Compound; Space group; Case; Theory; Remark; Result; lab value
Re2RuPtSi2(100); Pmn21; thickness t = 7.9 Å; PBEsol; -; "average nearest-neighbor distance 2.428 Å; film thickness t from the outermost nuclear positions 6.358 Å; min. internuclear distance 2.352 Å"; -
A-gadolinium sesquioxide(0001); -; thickness t = 11.7 Å; PBE; -; highest spin moment of any atom 6.884 μ_B; -
HfNiSi2; Pmn21; (100) surface, 3.8 Å film; MACE-MPA-0 (machine-learned potential); -; γ_surf 1.51 J/m^2; -
FeNiB2; Pmn21; -; PBEsol; doubtful; average DOS within approximately ±0.2 eV of the Fermi level 0.385 states/eV per atom; -
Al2Cu; C2/m; point defect Cu_Al^{×} (next to 6 Al and 6 Cu), 36-atom host supercell, Al-rich regime; MACE-MPA-0 (machine-learned potential); -; formation energy -0.02 eV; -
MnP-type chromium(III) phosphide; -; -; PBEsol; -; ΔEf -0.66 eV/atom; formation enthalpy = -124.2 kJ/mol (298.15 K, chemical vapour transport equilibria)
ordered MgSe0.75S0.25; Pm-3m; -; PBE; -; ΔEf -1.28 eV/atom; -
nickel(001); -; thickness t = 6.9 Å; PBEsol; -; "average nearest-neighbor distance 2.407 Å; film thickness t from the outermost nuclear positions 5.100 Å; min. internuclear distance 2.407 Å"; -